According to RPBE, Bi replacing Ca (next to 2 Se and 4 Te) in ordered CaTe0.75Se0.25 in Pm-3m, No. 221 (doped with 12.5% bismuth) has a largest local magnetic moment (spin contribution) of 0.644 μB.
At the PBEsol level, Cs2CoNiCl6 in P-3m1, No. 164 shows a largest local magnetic moment (spin contribution) of 2.503 μB.
At the PBEsol level, As replacing Se in a sheet of ordered AlSe0.5S0.5 (1 of 9 replaced) shows a largest local magnetic moment (spin contribution) of 0.230 μB.
At the PBE level, C substituting for N in willemite-II Si3N4 in I-43d (1 in 16) shows a largest local magnetic moment (spin contribution) of 0.222 μB.
At the r2SCAN level, a neutral Zn vacancy in double perovskite Ba2ZnWO6 (calculated in a cell of 40 atoms) shows a largest local magnetic moment (spin contribution) of 0.168 μB.
At the PW91 level, the (110) face of Mn2NiAg in P4/mmm, No. 123 (film thickness 8.1 Å) shows a largest local magnetic moment (spin contribution) of 4.161 μB.
At the PW91 level, P replacing O (next to 2 Zr) in ordered PbZr0.5Ti0.5O3 in Pmm2, No. 25 (doped with 8.33% phosphorus) shows a largest local magnetic moment (spin contribution) of 0.508 μB.
Measurements on NiWO4 (P2/c) find an ordered moment of 2.25 μB (for Ni, by neutron diffraction, on a single crystal). At the r2SCAN+rVV10 level, wolframite-type NiWO4 (remark: not the ground state) shows a largest local magnetic moment (spin contribution) of 1.640 μB.
At the r2SCAN level, a neutral N vacancy (site 2 of 5) in ordered In0.4Ga0.6N in Cm, No. 8 (calculated in a cell of 30 atoms) shows a largest local magnetic moment (spin contribution) of 0.099 μB.
According to PBE, ordered VTa0.5Nb0.5O4 in C222, No. 21 has a largest local magnetic moment (spin contribution) of 1.757 μB and an excess enthalpy over a mechanical mixture of I-4m2 VNbO4 and I-4m2 VTaO4 of 1.659 meV atom⁻¹.
When Sr2CuTeO6 (I4/m) is measured, the ordered moment is 0.69 μB (for Cu, at 1.5 K, by neutron diffraction). At the TPSS level, double perovskite Sr2CuTeO6 shows a largest local magnetic moment (spin contribution) of 0.628 μB.
At the LDA level, a neutral Al-on-As antisite defect (next to 2 Al and 2 In) in ordered In0.25Al0.75As in P-4m2, No. 115 (calculated in a cell of 32 atoms) shows a largest local magnetic moment (spin contribution) of 0.000 μB.
According to r2SCAN, a neutral Al vacancy (site 4 of 4) in ordered In0.25Ga0.25Al0.5N in Cm, No. 8 (calculated in a cell of 32 atoms) has a largest local magnetic moment (spin contribution) of 0.565 μB.
At the PBE level, CoZnSiO4 in Imma, No. 74 shows a largest local magnetic moment (spin contribution) of 2.659 μB.
At the PBE level, C replacing N (next to 2 B) in a sheet of AlBN2 (1 of 16 replaced) shows a largest local magnetic moment (spin contribution) of 0.286 μB.
At the PBEsol level, CeCoSn in P4/nmm, No. 129 shows a largest local magnetic moment (spin contribution) of 0.934 μB.
According to HSE06, WVS3Se in P3m1, No. 156 has a largest local magnetic moment (spin contribution) of 1.044 μB.
At the RPBE level, TiBrCl in P4/nmm, No. 129 shows a largest local magnetic moment (spin contribution) of 1.685 μB.
At the rev-vdW-DF2 level, α-MoCl3 shows a largest local magnetic moment (spin contribution) of 0.795 μB.
At the PBE level, a neutral Nb-on-Li antisite defect (site 1 of 2) in ordered LiTa0.5Nb0.5O3 in R3, No. 146 (calculated in a cell of 40 atoms) (remark: doubtful) shows a largest local magnetic moment (spin contribution) of 0.875 μB.
In the lab, NaCrSe2 (R-3m) shows an ordered moment of 2.36 μB (for Cr, powder neutron diffraction). At the HSE06 level, NaCrSe2 in R-3m, No. 166 shows a largest local magnetic moment (spin contribution) of 3.210 μB.
According to PBE, Co replacing Fe in Li2InFeO4 in F222, No. 22 (1 of 4 replaced) has a largest local magnetic moment (spin contribution) of 3.822 μB.
According to LDA, Hf12AsS20Se3 in R3, No. 146 (remark: doubtful) has a largest local magnetic moment (spin contribution) of 0.000 μB.
At the RPBE level, KTlCr2F6 in Fm-3m, No. 225 shows a largest local magnetic moment (spin contribution) of 3.772 μB.